Compound & Symmetry & System & Method & Remark & Result & observed \\
\hline
amorphous SiO2 with one OH group to six Si (modelled as Si36O75H6) & - & reaction Si-OH + NH3 → Si-NH2 + H2O of one molecule with one Si-OH bond, at one 1.61 Å bond picked for a low transition state, with the attacked Si bonded to 4 O, and the leaving O to 1 H and 1 Si at an angle of 125° to the bond, at the transition state & r²SCAN+rVV10 & the glass is a bond-switching model & Bader charge on the attacked Si atom 3.23 e; Bader charge q(O) of the leaving atom -1.33 e; q$_{Bader}$(N of the molecule) -1.50 e; net atomic charge of the transferred H from Bader analysis 0.53 e & - \\
rock-salt MgO with 4 Be for Mg in 16 formula units & - & one quasi-random cell, (111) film at +1% biaxial strain, space group P1, pseudocubic axes a ≤ b ≤ c & r²SCAN+rVV10 & not checked against measurements; for one orientation of the dopants; includes local shifts around the defects & mean Mg polar displacement ⟨u$_{a}$⟩ 0.047 Å; mean Mg polar displacement along the b axis 0.053 Å; mean Mg polar displacement along the c axis 0.075 Å; ionic contribution to the polarization based on formal charges 53.0 μC/cm2 & - \\
gas-phase dissociative electron attachment e⁻ + GaCl2(OPh) → GaCl(OPh) + Cl⁻ & - & - & B2GP-PLYP-D3(BJ)//ωB97X-D3(BJ) & not checked against measurements & thermodynamic energy threshold E$_{thr}$ at 0 K 0.63 eV & - \\
a-InZnO (In:Zn = 1:3) & - & O atom (bonded to 1 In and 2 Zn at 1.89 to 2.10 Å), defect-free, quenched sample 2 & HSE06 on r²SCAN geometries & such values missed their lab check; a learned potential made the glass & ¹⁷O quadrupole coupling C_Q (eQV_zz/h) 5.06 MHz & - \\
initially bare amorphous Al2O3, after adsorbing 0.9 HCl per nm² & - & 1.11 nm² cell & r²SCAN+rVV10 & a rebuilt layer, which a real surface needn't reach; one patch of a glass that a learned potential made & average Bader charge on added H atoms coordinated to 1 O 0.62 e; average H-O distance for added H with 1 bonded O neighbors 0.959 Å & - \\
H$_{2}$O* → OH* + H* step on the Ni-terminated δ-Ni$_{2}$Si(100) slab (axes b < a < c) & - & - & harmonic transition-state theory on optB88-vdW//rev-vdW-DF2 & the same calculation in rev-vdW-DF2 missed its lab check on barriers & log10(k$_{f}$/s⁻¹) at 200 °C 3.3; log10(k$_{f}$/s⁻¹) at 300 °C 4.8; log10(k$_{f}$/s⁻¹) at 400 °C 5.9; common logarithm of the rate constant of the back reaction in s⁻¹ per site, at 300 °C and unit coverages 2.9; log10 of the reaction probability per incident gas molecule at 300 °C -4.8 & - \\
B- and P-doped silica glass with B:P:Si = 3:2:14 (simulated as Si$_{28}$B$_{6}$P$_{4}$O$_{75}$) & - & one triplet O2 molecule, at one cell's lowest site, centred 3.01 Å from the nearest atom of the undisturbed glass, closest contact O to O 2.91 Å & rev-vdW-DF2 on r²SCAN+rVV10 geometries & not checked against measurements; the glass is a bond-switching model; the search can miss sites where the gas takes an electron or reacts & solution energy (relative to the free gas, negative if bound) -0.22 eV & - \\
vacant O site in amorphous In–Ga–Zn oxide (In:Ga:Zn = 2:1:1) & - & 171-atom sample no. 6 & HSE06 (relaxed in HSE06) & a learned potential made the glass; not checked against measurements; the RPA puts such levels lower in energy & (+2/0) charge transition level below the conduction band minimum, between the most stable site of each charge state -0.31 eV & - \\
MnP-type NiSi (111) twin boundary with Ni in place of Si & - & 0.88 solute atoms per nm² & r²SCAN & not checked against measurements & segregation energy relative to the equivalent site in bulk NiSi (negative if bound), most stable site -0.94 eV & - \\
cubic elemental silicon & Fd$\bar{3}$m & shear displacement of 1/2[1$\bar{1}$0] across the (111) slip plane, in the shuffle set & r²SCAN & not checked against measurements & unstable stacking energy, atoms relaxed laterally as well as along the fault normal 1771 mJ/m²; u$_{max}$/u$_{slip}$ on the γ-line, relaxed both normal to the plane and sideways 0.5 & - \\
polar orthorhombic (Pca21) Hf0.5Zr0.5O2 with Ce on 18.8% of the cation sites & - & stress-free, one quasi-random Hf13Zr13Ce6O64 cell & r²SCAN+rVV10 & not checked against measurements & arithmetic mean of the Voigt and Reuss bulk moduli 215 GPa; shear modulus (Voigt–Reuss–Hill average) 98 GPa & - \\
tetragonal (P42/nmc) Hf$_{0.5}$Zr$_{0.5}$O$_{2}$ doped with 12.5 at.% Ce (cation basis) & - & clamped to the polar phase's (001) plane at 0% biaxial strain, in its own lowest orientation, one quasi-random Hf14Zr14Ce4O64 cell & GGA-PBEsol & not checked against measurements & shortest lattice parameter of the pseudocubic cell 5.087 Å; intermediate-length cell edge in the pseudocubic setting 5.096 Å; longest edge of the pseudocubic cell 5.277 Å & - \\
high-temperature Ir$_{2}$LaSi$_{2}$ & - & - & r²SCAN & - & a 4.202 Å; cell parameter along the c axis 9.973 Å & a = 4.187, c = 9.938 Å (powder XRD) \\
pair of neutral Be and Si atoms in vacuum & - & lowest electronic state found, classical scattering by the repulsive part of the potential, Be striking Si at rest, by laboratory energy & scalar-relativistic r²SCAN & not checked against measurements & S$_{n}$ at 132 eV 76.8 eV Å²; S$_{n}$ at 396 eV 110 eV Å²; S$_{n}$ at 1321 eV 138 eV Å²; S$_{n}$ at 3963 eV 131 eV Å² & - \\
amorphous-phase InGaZnO$_{4}$ & - & O atom (bonded to 3 Ga; 2.84 Å from the defect) at interstitial H (charge -1; as H on metal; nearest metals In at 1.9 Å, In at 1.9 Å, Ga at 2.8 Å, Ga at 2.8 Å and Zn at 3.2 Å) & r²SCAN & not checked against measurements; a learned potential made the glass; usually not the lowest form at this charge; includes a lasting rearrangement of the glass; without the cell's charged background, about 0.2 eV higher per unit of positive charge; with the core hole its sign may differ & initial-state O 1s core-level shift (CLS) from the mean O binding energy in the defect-free film 0.63 eV; O 1s binding energy shift in the initial-state approximation, relative to the same atom without the defect -0.11 eV & - \\
Sn-substituted Pca2₁ Hf$_{0.5}$Zr$_{0.5}$O$_{2}$, 12.5% of cation sites & - & stress-free, one quasi-random Hf14Zr14Sn4O64 cell, single domain, axis 1 the long one and 3 along the polarization as counted from fluorite & HSE & not checked against measurements & piezoelectric stress coefficient e$_{33}$ -2.26 C/m2; piezoelectric stress coefficient e$_{31}$ -3.71 C/m2; piezoelectric stress coefficient e$_{32}$ -2.15 C/m2; piezoelectric stress coefficient e$_{15}$ -0.57 C/m2; piezoelectric stress coefficient e$_{24}$ 0.40 C/m2 & - \\
amorphous indium gallium zinc oxide with an atomic ratio of In:Ga:Zn = 3:2:1 & - & H atom (neighbours In at 2.02 Å (which has 5 O), In at 2.16 Å (5 O), In at 2.32 Å (4 O); nearest O at 2.53 and 2.81 Å) at an O vacancy holding one H (charge 0; as H on metal; the missing O was bonded to 3 In; nearest metals In at 2.0 Å, In at 2.3 Å, In at 2.5 Å, In at 3.0 Å and In at 3.5 Å) & r²SCAN & a learned potential made the glass; it may ionize in a larger cell; this form is never the stable one in HSE06 & spin-up minus spin-down s-electron count in the atomic PAW sphere 0.026 electrons & - \\
interstitial H near the interface of amorphous Al2O3 on amorphous InGaZn4O7 & - & 6.9 Å into the amorphous InGaZn4O7 from interface 2, bonded to 1 O at charge +1, bonded to 1 In + 1 Zn at charge -1 & HSE & one site in one model; one charge is only metastable; the glass itself may hold the carrier; includes a wider rearrangement of the stack; this method missed its lab check & ε(+1/-1) − E$_{VBM}$, a-InGaZn$_{4}$O$_{7}$ 2.98 eV; trap depth below the conduction band of amorphous InGaZn$_{4}$O$_{7}$, +1/-1 transition -0.51 eV; ε(+1/-1) − E$_{VBM}$, a-Al$_{2}$O$_{3}$ 3.28 eV; trap depth below the conduction band of amorphous Al$_{2}$O$_{3}$, +1/-1 transition 2.16 eV & - \\
clean GaN(000-1)-2×2 with Ga adatoms & - & reaction GaCl3(g) → GaCl2* + Cl* (dissociative adsorption; GaCl2 goes to the N rest atom and Cl to the Ga adatom) at an adatom and the nearest rest atom (bare Ga and bare N), 1.05 nm² cell & HSE06-D3(BJ)//r²SCAN+rVV10 & not checked against measurements & E$_{ads}$ of the unreacted molecule (negative = bound) -4.83 eV; energy change on going from the separated reactants to the product -5.08 eV & - \\
clean Mo(110) & - & C atom (in C5H15N2Si; bonded to 3 H and N; C-N 1.47 Å; one of 2 alike) of reacted SiMe2(NMe2)2 (split into C5H15N2Si (on Mo) and CH3 (on Mo)), coverage 0.89 per nm² & r²SCAN ΔSCF on r²SCAN+rVV10 geometries & not checked against measurements; other products may be lower & C 1s CLS (reference: C bonded to 3 H and N in gaseous BDMADMS, adsorbate-free surface WF added) -0.68 eV; initial-state part of the C 1s shift (relative to C bonded to 3 H and N in gaseous SiMe2(NMe2)2, after adding the adsorbate-free surface's work function) 1.74 eV; final-state (screening) part of the C 1s shift (relative to C bonded to 3 H and N in gaseous SiMe2(NMe2)2, after adding the adsorbate-free surface's work function) -2.42 eV & - \\
ZrO$_{2}$ in the polar orthorhombic Pca2_1 structure with Y replacing 6.25% of the cations and O vacancies on 1.56% (compensating) and 3.12% (uncompensated) of the O sites & - & stress-free, one quasi-random Zr30Y2O61 cell, single domain, axis 1 the long one and 3 along the polarization as counted from fluorite & HSE & not checked against measurements & piezoelectric coefficient d$_{33}$ -2.3 pm/V; piezoelectric coefficient d$_{31}$ -2.3 pm/V; piezoelectric coefficient d$_{32}$ -2.3 pm/V; piezoelectric coefficient d$_{15}$ -2.4 pm/V; piezoelectric coefficient d$_{24}$ 7.8 pm/V; thin-film piezoelectric coefficient d33,f along c, substrate-clamped -3.76 pm/V & - \\
intermediate of the gas-phase ligand exchange Ru(C2H5)Cp(CO)2 + Al(CH3)3 → Ru(CH3)Cp(CO)2 + Al(C2H5)(CH3)2 & - & singlet, with both the old and the new bonds & ωB97X-D3(BJ) & - & entropy minus the summed entropies of the isolated reactants, all at 1 bar and 298 K -199.2 J/(mol K); Ru–Al distance for the extra bond between the two reactants 2.54 Å; Mayer bond order (MBO) of the additional Ru–Al bond linking the reactants 0.32; H–Al distance for the extra bond between the two reactants 1.93 Å; Mayer bond order (MBO) of the additional H–Al bond linking the reactants 0.13; Σq_Hirshfeld (atoms of reactant 1) 0.14 e & - \\
3C-carborundum & - & V$_{Si}$ defect, in its lowest form at each charge & HSE & not checked against measurements & E$_{f}$(strained) − E$_{f}$(unstrained) for q = -1 at E$_{F}$ = E$_{VBM}$, hydrostatic ΔV/V$_{0}$ = -1.5% 48 meV; E$_{f}$(strained) − E$_{f}$(unstrained) for q = -1 at E$_{F}$ = E$_{VBM}$, hydrostatic ΔV/V$_{0}$ = +1.5% -61 meV; formation energy relative to the unstrained crystal at -2% biaxial strain in the (001) plane, most stable orientation, defect charge -1, Fermi energy at the valence band edge -56 meV; formation energy relative to the unstrained crystal at +2% biaxial strain in the (001) plane, most stable orientation, defect charge -1, Fermi energy at the valence band edge -303 meV; E$_{form}$(ε = -1%) − E$_{form}$(ε = 0), uniaxial σ ∥ [110], q = -1, E$_{F}$ = E$_{V}$, lowest-energy orientation -53 meV; E$_{form}$(ε = +1%) − E$_{form}$(ε = 0), uniaxial σ ∥ [110], q = -1, E$_{F}$ = E$_{V}$, lowest-energy orientation -74 meV & - \\
amorphous SiO$_{2}$ with 4.1 OH groups per square nanometer & - & reaction O-H* + Si(nPr)(OMe)3 → O-Si(nPr)(OMe)2* + MeOH (first ligand exchange), 1.45 nm² cell & r²SCAN+rVV10 & this method missed its lab check on barriers; one patch of a glass that a learned potential made & activation barrier relative to the adsorbed state 1.41 eV; relative energy of the transition state (zero = separated reactants) -0.01 eV; ΔE‡_rev (adsorbed products) 1.41 eV; overall activation energy, largest rise from any state to a later one, with desorption included 1.41 eV & - \\
rutile TiO2 & - & (101) film strained 50% of the way to the lattice of IrO2, space group P21/c & r²SCAN+rVV10 & not checked against measurements & ⟨Ti–X⟩ bond length 1.952 Å; min. Ti bond length 1.944 Å; effective number of neighbours coordinating titanium 6; maximum displacement d$_{max}$ of Ti from its ideal site 0.00 Å; maximum displacement d$_{max}$ of O from its ideal site 0.03 Å & - \\
amorphous TiO2 with 4.1 OH per nm² & - & reaction [C5H7O2]* + Ru(tmm)(CO)3 → [C5H7O2]Ru(tmm)(CO)2* + CO (Ru(tmm)(CO)3 = tricarbonyl(trimethylenemethane)ruthenium) at a full inhibitor layer of acetylacetone (enol) (bound by Hacac + OH* → C5H7O2* + H2O; 2.0 per nm²), 1.46 nm² cell & optB88-vdW//r²SCAN+rVV10 & not checked against measurements; one patch of a glass that a learned potential made & ΔE$_{TS}$ (vs. separated reactants) 0.73 eV; activation energy from the adsorbed state 1.77 eV; reaction energy from the separated reactants to the adsorbed products 0.60 eV; reaction energy between isolated reactants and isolated products 0.84 eV & - \\
gaseous ZrCl4(OH2) & - & name: aquatetrachlorozirconium & ωB97X-D3(BJ) & - & net Hirshfeld charge on the Zr atom 0.57 e; least positive chlorine partial atomic charge (Hirshfeld) -0.21 e; maximum Hirshfeld partial charge among the Cl atoms -0.18 e; Hirshfeld charge on the aqua ligand 0.21 e & - \\
baddeleyite-type hafnium(IV) oxide & - & Cr$_{Hf}$ defect, in its lowest form at each charge & DD-r²SCAN & not checked against measurements & E(2-/1-) - E$_{VBM}$ 5.13 eV; shift per unit pressure of the (-1/-2) defect level measured from the valence band edge, E$_{T}$ − E$_{V}$ 38 meV/GPa; pressure coefficient of the (-1/-2) transition level relative to the conduction band, as depth below the CBM -30 meV/GPa & - \\
a free-standing (001) film of 6 cation layers cut from polar orthorhombic (Pca21) HfO2 & - & polar axis c, 1×2 cell, with 2 × (OH⁻ added on the positive face and H⁺ added on the negative face), doped with 2 Nd for Hf and 1 O vacancy per 52 Å² cell, dopants in the outermost cation layer at the polarization's positive face & PBEsol on r²SCAN+rVV10 geometries & not checked against measurements; sensitive to the arrangement of H & dopant-induced shift in the vacuum-level step ΔE$_{vac}$ (P+ surface minus P− surface) -0.40 eV & - \\
gas-phase reaction Li(OEt) → LiH + MeCHO & - & - & PBE0-D3(BJ) & not checked against measurements & ΔH$_{rxn}$ at 298 K 212.8 kJ/mol; entropy change of the reaction at 298 K and 1 bar 140 J/(mol K) & - \\
amorphous organosilica (SiCOH) with a quarter of its siloxane linkages replaced by Si-CH$_{2}$-Si (represented by Si$_{32}$C$_{16}$O$_{48}$H$_{32}$) & - & reaction Si-C + HCl → Si-Cl + H-C of one molecule with one Si-C bond, at one 1.9 Å bond picked for a low product, with the attacked Si bonded to 1 O and 3 C, and the leaving C to 2 H and 2 Si at angles of 108°, 109° and 117° to the bond & r²SCAN on r²SCAN+rVV10 geometries & barely checked against measurements; the glass is a bond-switching model; probably about 0.2 eV too low, to judge by coupled cluster on molecules & transition-state energy relative to the gas-phase molecule and pristine glass 2.32 eV; barrier height from the molecule's lowest-energy configuration adjacent to the bond 2.29 eV & - \\
amorphous Si$_{3}$N$_{4}$ surface with 4.3 NH$_{2}$ and 4.3 NH groups per nm² & - & O atom (in C2F3O2; bonded to C, and to Si of the surface) of reacted CF3COOH (split into C2F3O2 (on Si) and H (on N)), coverage 0.86 per nm² & r²SCAN ΔSCF on r²SCAN+rVV10 geometries & its lab check passed, but had no case like this; one small patch, and a learned potential made the glass; the surface is metastable, as it has a lower form; other products may be lower & O 1s XPS binding energy referred to the vacuum level of the surface before adsorption and calibrated to a single measured peak 537.77 eV & - \\